Q: What does PBEsol give for monoclinic Pt₅CoSi₂Ge (space group Pm, no. 6)?
A: The volume is 14.1 Å³ per atom.

Task: estimate the PBE+D3(BJ) result for VSeTe (space group P-6m2) (P-6m2 order with 5% unlike pairs).
Answer: volume 21.6 Å³ per atom

Task: estimate the r2SCAN result for HfSiC2 (space group P63mc).
Answer: volume 13.1 Å³ per atom

Measurements on AuMg (Pm-3m) find a volume of 17.48 Å³/atom (diffraction).
Task: estimate the PBE result for B2 AuMg.
Answer: volume 18.0 Å³ per atom